Crystal	Symmetry	Case	Functional	Remark	Result	measured
Zr₄RuAu	P4/mmm	-	DFT-r2SCAN	-	energy of formation -0.5 eV/atom	-
Sb₄Te₃	R3̄m	-	DFT-PBEsol	-	elastic constant C44 42.90 GPa; Poisson's ratio (Hill average) 0.258; longitudinal speed of sound in a polycrystal 3.426 km/s; transverse speed of sound in a polycrystal 1.956 km/s; elastic Debye temperature 206.1 K	-
FePdB₂	Imma	-	MACE-MPA-0 (machine-learned potential)	-	shear modulus (Hill average) 54.39 GPa; Young's modulus (Hill average) 149.6 GPa; Poisson's ratio (Hill average) 0.375; longitudinal speed of sound in a polycrystal 5.721 km/s; transverse speed of sound in a polycrystal 2.561 km/s; elastic Debye temperature 410.4 K	-
Fe2Au6Ni	C2/m	-	WC	-	density of states within about 0.2 eV of the Fermi level 0.760 states/eV per atom; spin polarisation near the Fermi level -59.39 %; largest spin moment on one atom 3.083 μB	-
MgC2	P42/mnm	-1.5% biaxial strain in the (100) plane	DFT-HSE06	-	lattice constant c 4.868 Å; density 2.136 g/cm³; mean distance to the nearest neighbour 1.548 Å; shortest distance from C to its first shell of neighbours 1.244 Å; longest distance from C to its first shell of neighbours 1.244 Å; strain normal to the (100) plane 1.703 %	unstrained MgC2 (P42/mnm): a = 3.934, c = 5.021 Å (powder, diffraction); unstrained MgC2 (tetragonal, P42/mnm): density = 2.1 g/cm³
Nb2MoAl	Fm-3m	-	DFT-PBEsol	-	density of states within about 0.4 eV of the Fermi level 0.881 states/eV per atom	-
NiCu₇	I4/mmm	-	MACE-MPA-0 (machine-learned potential)	-	energy of formation 0.0 eV/atom	-
Zr₄NiPt₃Ge₄	Pm	-	DFT (LDA)	doubtful: it includes the strain energy of another functional's geometry	energy of formation -1.0 eV/atom	-
ordered Sc₀.₂In₀.₄Al₀.₄N	R3m	-	DFT-HSE06	-	calculated band gap 1.4 eV	-
TiNiSi3	Cmmm	-	DFT-PBEsol	-	bulk modulus 152 GPa	-
RbAgSiF₆	P312	-	DFT-PBEsol	-	calculated band gap 3.2 eV	-
IrPt₄Ni₃	I4/mmm	-	MACE-MPA-0 (machine-learned potential)	-	lowest optical phonon at the zone centre (negative if imaginary) 80.47 cm⁻¹	-
BaCaCdSb₂	Cmc2₁	-	DFT-r2SCAN	-	energy of formation -1.1 eV/atom	-
Sc₆Cu₂ZnAg₃	I4mm	-	DFT-r2SCAN	-	lowest optical phonon at the zone centre (negative if imaginary) 27.07 cm⁻¹	-
Cu₂CoS₃	Pmmn	+0.5% uniaxial strain along [001]	DFT-r2SCAN	-	longest distance from Cu to its first shell of neighbours 2.298 Å	-
CSe₂	Pnma	at 2 GPa	HSE06+D3	-	volume 26 Å³/atom	-